At the SCAN+rVV10 level, ZnHf4InC2 [P-6m2] (remark: doubtful: it includes the strain energy of another functional's geometry) shows a formation energy from the elements of -0.72 eV per atom.
At the DFT-PBEsol level, Mg<sub>2</sub>PN<sub>3</sub> [Cmc2<sub>1</sub>] (-1% uniaxial strain along [001]) shows a lowest optical-branch frequency at the BZ center (negative for an imaginary mode) of 233.6 cm⁻¹, a mean electronic dielectric constant ε<sub>∞</sub> of 4.295 and a polarization-averaged long-wavelength refractive index of 2.072.
According to DFT-r2SCAN, Ca2HgNSb [P4/mmm] has a mean density of states in a window of roughly ±0.2 eV centred on E<sub>F</sub> of 0.249 states/eV per atom.
According to DFT-HSE06, TaW<sub>5</sub> [P-3m1] has a mean density of states in a window of roughly ±0.2 eV centred on E<sub>F</sub> of 0.248 states/eV per atom.
According to DFT-HSE06, In<sub>7</sub>PAs<sub>6</sub> [R3m] (+2% uniaxial strain along [11-20], other dimensions held) has a theoretical band gap of 0.32 eV.
According to DFT-PBEsol, MoCu<sub>2</sub> [I4/mmm] has a formation energy from the elements of 0.17 eV per atom.
According to r2SCAN+D3(BJ), Ga<sub>2</sub>SeS [R3m] (-0.5% uniaxial strain along [1-100]) has a unit-cell parameter a of 3.656 Å, a c lattice constant of 47.42 Å, a calculated density of 4.532 g cm⁻³, a mean nearest-neighbour (NN) spacing of 2.387 Å, a shortest Ga nearest-neighbour distance of 2.348 Å and a longest Ga bond length in the first coordination shell of 2.438 Å.
According to HSEsol, copper monotelluride [R3m] has a volume per atom of 20.8 Å³ per atom. As measured, CuTe (Pmmn) has a volume of 22.45 Å³/atom (diffraction).
At the DFT-r2SCAN level, Cu2AsTe [P-6m2] shows a volume per atom of 18.1 Å³ per atom.
According to DFT (LDA), alpha-quartz germanium dioxide (-3% biaxial strain in the (0001) plane) (remark: without LO-TO splitting) has a highest-frequency Γ mode without LO–TO splitting of 861 cm⁻¹. Measurements on unstrained GeO2 (P3121) find a highest zone-centre phonon of 960 cm⁻¹ (Raman).
According to rVV10, Ti<sub>2</sub>S<sub>2</sub>SeTe [P3m1] has a formation energy from the elements of -1.16 eV per atom.
At the DFT-PBEsol level, CsPbBr3 [I4/mcm] (-0.8% biaxial strain in the (110) plane) shows a volume per atom of 38.8 Å³ per atom. Experimentally, unstrained CsPbBr3 (Pnma) has a volume of 39.66 Å³/atom (293 K, diffraction).